Simulation summary

1. MgCd4Te5 [R3m]: HLE16 calculated largest gap near E<sub>F</sub> 1.759 eV, calculated HOMO-LUMO gap 1.759 eV
2. InLiPdZr [F-43m], substitutional lead on the indium site (Pb<sub>In</sub>), 1 in 8: HSE06 calculated largest gap near E<sub>F</sub> 0.762 eV, calculated HOMO-LUMO gap 0.000 eV
3. LiLa2FeO6 [R-3], Al substituting for O, 1 in 24: HISS (remark: not the ground state) calculated largest gap near E<sub>F</sub> 2.578 eV, calculated HOMO-LUMO gap 2.578 eV, total magnetic moment per cell 17 Bohr magnetons, largest local spin magnetic moment μ<sub>spin</sub> 4.128 Bohr magnetons
4. MgS<sub>4</sub>Ta<sub>2</sub> [Imm2]: HSE06 calculated largest gap near E<sub>F</sub> 0.525 eV, calculated HOMO-LUMO gap 0.525 eV
5. cooperite (PtS): HSE06 calculated largest gap near E<sub>F</sub> 1.679 eV, calculated HOMO-LUMO gap 1.679 eV; vs observed: optical gap = 0.8 eV (298 K)
6. STe<sub>2</sub>Zn<sub>3</sub> [P6<sub>3</sub>mc], neutral missing sulfur atom (v<sub>S</sub>), 36-atom cell: HSE06 calculated largest gap near E<sub>F</sub> 1.468 eV, calculated HOMO-LUMO gap 1.468 eV
7. Al<sub>3</sub>In<sub>3</sub>P<sub>5</sub>Sb [Pm]: HSE06 calculated largest gap near E<sub>F</sub> 0.887 eV, calculated HOMO-LUMO gap 0.887 eV
8. MgMoN<sub>2</sub> [P6<sub>3</sub>/mmc], substitutional tin on the molybdenum site (Sn<sub>Mo</sub>), 1 in 8: GGA-PBEsol calculated largest gap near E<sub>F</sub> 0.435 eV, calculated HOMO-LUMO gap 0.000 eV
9. Ga3AlAs4 [P-4m2]: MS-PBEl calculated largest gap near E<sub>F</sub> 0.967 eV, calculated HOMO-LUMO gap 0.967 eV; vs observed: Ga0.75Al0.25As (alloy, F-43m): band gap = 1.81 eV (film, 300 K, direct, reflectivity)
10. scheelite-type O<sub>4</sub>VY [I4<sub>1</sub>/a], substitutional lithium on the vanadium site (Li<sub>V</sub>), 1 in 8: HSEsol calculated largest gap near E<sub>F</sub> 2.688 eV, calculated HOMO-LUMO gap 2.688 eV, total magnetic moment per cell 4 Bohr magnetons, largest local spin magnetic moment μ<sub>spin</sub> 0.801 Bohr magnetons; vs observed: undoped O4VY (zircon, I41/amd): band gap = 3.8 eV (single crystal, optical absorption and reflectance)
11. PbPdTh [F-43m]: B3PW91 calculated largest gap near E<sub>F</sub> 0.903 eV, calculated HOMO-LUMO gap 0.903 eV
12. MgS<sub>5</sub>Te<sub>3</sub>Zn<sub>7</sub> [Cm], substitutional mercury on the zinc site (Hg<sub>Zn</sub>) (site 4 of 7), 1 in 14: HSE06 calculated largest gap near E<sub>F</sub> 1.699 eV, calculated HOMO-LUMO gap 1.699 eV